DFT (PBE) gives a (110) thin film of GaBi (about 9 Å thick, with P for the outermost Bi) (remark: doubtful) a WF of 4.60 eV.
DFT (PBEsol) gives NiW (P4/mmm) a near-Fermi-level density of states (DOS, window half-width ≈ 0.2 eV) of 0.919 states/eV per atom.
DFT (PBE) gives a L12 MnNi₃(111) slab (Pm3̄m, #221) (4.1 Å film) a specific surface energy of 1.96 J/m².
WC predicts that the (11-20) surface of wurtzite GaAs (P63mc) (6.0 Å film) (remark: doubtful: it includes the strain energy of another functional's geometry) has a specific surface energy of 0.64 J/m². As measured, GaAs (zinc-blende, F-43m) has a surface energy of 0.86 J/m² ((110) face).
DFT (PBEsol) gives Fe2TeO6 (P42/mnm) an a-axis length of 4.429 angstrom, a c-axis lattice parameter of 8.976 angstrom, a density of 6.324 g/cm3, a nearest-neighbor distance averaged over all atoms of 1.896 angstrom and a mean interatomic distance between tellurium and its 6 nearest neighbouring atoms of 1.998 angstrom. As measured, it has a = 4.606, c = 9.092 Å (diffraction).
optB86b-vdW gives Ge₆Si (C2/m, #12) a calculated HOMO-LUMO energy gap ΔE_HL of 0.000 eV.
LAK gives FeCoNi (P3m1, #156) a near-Fermi-level density of states (DOS, window half-width ≈ 0.4 eV) of 0.842 states/eV per atom, a spin polarization P close to the Fermi level of -71.42 % and a highest spin magnetic moment among all atomic sites of 2.843 Bohr magnetons.
DFT (PBE) gives a Zn_Ga center in a sheet of InGaSSe (1 in 9) a cell spin magnetic moment of 1 Bohr magnetons and a highest spin magnetic moment among all atomic sites of 0.097 Bohr magnetons.
DFT (PBEsol) predicts that an As_Se center in a sheet of NbSe₂ (under -0.75% of biaxial strain in its plane, 7.14% As) has a near-Fermi-level density of states (DOS, window half-width ≈ 0.4 eV) of 0.682 states/eV per atom.
SevenNet-0+D3(BJ) (machine-learned potential) gives a Si_As center in In₂AlP₂As (P3m1, #156) (1 in 4) a ΔE_sub of 1.06 eV.
DFT (PBEsol) gives a B20 NiSi(001) slab (8.9 Å film) a nearest-neighbor distance averaged over all atoms of 2.310 angstrom, a vertical distance between the film's topmost and bottommost nuclei of 7.633 angstrom and a shortest nearest-neighbor distance of 2.256 angstrom.
LAK gives a S_Se× center in HfReS₂Se₂ (P6̄m2, #187) (24-atom cell, from the pure elements) (remark: doubtful: it includes the strain energy of another functional's geometry) a formation enthalpy of -0.83 eV.
MS2 gives an ultrathin sheet of CrSBr (Pmmn, #59) (2 layers) a net magnetic moment μ of 1.00 μB per atom.
PET-MAD-S 1.6 (machine-learned potential) gives Y₂ZnCu (Fm3̄m, #225) a heat of formation of -0.33 eV atom⁻¹.
rev-vdW-DF2 gives Ge₂TeSe (Pmc2₁, #26) a cell volume per atom of 26.0 Å^3/atom.
PBE+D4 predicts that the (11-20) surface of LaCu2 (P6/mmm) (10.7 Å film) has a WF of 3.38 eV.